Simulation summary

Compound	Space group	System	Theory	Result	measured
silicon diselenide	P-4m2	-	HSE06+D3	volume 25.6 Å³/atom	SiSe2 (Ibam): volume 28.28 Å³/atom (diffraction)
Al2B3P4As	R3m	(11-20) surface, 6.9 Å thick film	GGA-PBEsol	surface energy 0.92 J/m2	-
quaternary Heusler MnRhCoSn	F-43m	(110) surface, 6.4 Å thick film	HSE	density of states within about 0.2 eV of the Fermi level 0.423 states/eV per atom; spin polarisation near the Fermi level 4.60 %; largest spin moment on one atom 4.300 μB	-
La2LuScO6 (lanthanum lutetium scandium oxide)	P-6m2	-	r²SCAN	lattice constant a 3.786 Å; lattice constant c 12.58 Å	-